Simulation summary

| compound | space group | system | measured | theory | remark | result |
|---|---|---|---|---|---|---|
| Na2GeO3 | #36 | +1.5% biaxial strain in the (001) plane | Na2GeO3 (Cmc21): a = 10.85, b = 6.21, c = 4.91 Å (diffraction, on the paper's own axes); unstrained Na2GeO3 (Cmc21): density = 3.31 g/cm³ (295 K) | r²SCAN | - | cell length a 11.02 Å; cell length b 6.301 Å; lattice parameter c 4.831 Å; mass density 3.300 g/cm3; average nearest-neighbor distance 1.942 Å; shortest Ge–neighbor distance in the first coordination shell 1.730 Å |
| Ir2GaSb | P-6m2 | - | - | GGA-PBE | - | cell length a 3.903 Å; lattice parameter c 5.565 Å; mass density 13.03 g/cm3; average nearest-neighbor distance 2.633 Å; shortest Sb–neighbor distance in the first coordination shell 2.679 Å; longest Sb–X distance (X = first-shell neighbor) 2.679 Å |
| HfNF | F-43m | - | - | GGA-PBE | - | min. optical phonon freq. at Γ (imag. as negative) 265.0 cm^-1 |
| FeCoPt2 | F-43m | - | - | PET-OMat-S (machine-learned potential) | - | min. optical phonon freq. at Γ (imag. as negative) 106.1 cm^-1 |
| GeSSe | - | 2D form, +2% biaxial strain in its plane | - | LAK | doubtful | conduction band minimum below the vacuum level 5.95 eV |
| MoWC | #30 | - | - | MACE-MPA-0 (machine-learned potential) | - | mean atomic volume 12.6 Å³ per atom |
| BaHfAl4 | F-43m | - | - | GGA-PBEsol | - | calculated Eg 0.00 eV |
| NbTi2Si6 | C222 | +1.5% uniaxial strain along [010] | - | GGA-PBE | - | density of states N(E) averaged over approximately EF ± 0.2 eV 0.314 states/eV per atom; ΔE vs. the undeformed cell 3.011 meV per atom; uniaxial tensile stress (negative in compression) 4.636 GPa |
| InGaAlAs3 | P3m1 | - | - | GGA-PBEsol | - | mean atomic volume 24.6 Å³ per atom |
| ZrTiPb2O6 | #123 | - | - | GGA-PBEsol | - | mean atomic volume 13.1 Å³ per atom |
| SiGeP2O | #4 | +1.5% biaxial strain in the (010) plane, other dimensions held | - | SevenNet-l3i5+D3(BJ) (machine-learned potential) | - | ΔE vs. the undeformed cell 3.352 meV per atom; average in-plane stress (tensile positive) 2.059 GPa |
| ordered Hf0.75Ti0.25O2 | #115 | - | - | GGA-PBEsol | - | calculated Eg (direct) 2.224 eV |
| TaSnBa2O6 | #123 | - | - | MACE-MPA-0 (machine-learned potential) | - | B0 99 GPa |
| Ga2InP3 | #119 | - | - | PBE+SOC | - | electron band mass 0.12 m_e |
| rock-salt SrS | #225 | - | volume = 27.27 Å³/atom (diffraction) | PET-OMat-S (machine-learned potential) | - | mean atomic volume 27.9 Å³ per atom |
| InGa2AlAs4 | Cm | - | - | rSCAN | doubtful: it includes the strain energy of another functional's geometry | formation enthalpy -0.46 eV atom⁻¹ |
| ordered Zr0.5Ti0.5Ge | #31 | - | - | vdW-DF-C09 | - | calculated Eg 0.00 eV |
| W2C | #60 | - | - | r²SCAN | - | mean atomic volume 12.4 Å³ per atom |
| TiSiTe2 | Pmm2 | at 4.5 GPa | - | rev-vdW-DF2 | - | cell length a 3.680 Å; cell length b 3.685 Å; lattice parameter c 6.698 Å; mass density 6.054 g/cm3; average nearest-neighbor distance 2.676 Å; shortest Te–neighbor distance in the first coordination shell 2.664 Å |
| Fe7Co | P2/m | -2% uniaxial strain along [010] | - | MEAM (force field) | - | ΔE vs. the undeformed cell 3.440 meV per atom; uniaxial tensile stress (negative in compression) -4.643 GPa |
| Al2ZnP2I2 | #42 | C2 order with 100% unlike pairs | - | HSE | doubtful: it includes the strain energy of another functional's geometry | energy difference ΔE with respect to the C2 arrangement having 50% dissimilar-atom pairs -11.69 meV per atom |
| TaP | P-6m2 | - | - | r²SCAN | - | formation enthalpy -1.01 eV atom⁻¹ |
| CoTiSr2O6 | #123 | +4.5% uniaxial strain along [001], other dimensions held | - | LDA | doubtful: the k-mesh, or the interpolation on it, may be too coarse | net magnetization 0.17 μB per atom |
| MgP2SnS6 | - | 2D form | - | GGA-PBE | - | calculated Eg (direct) 2.385 eV |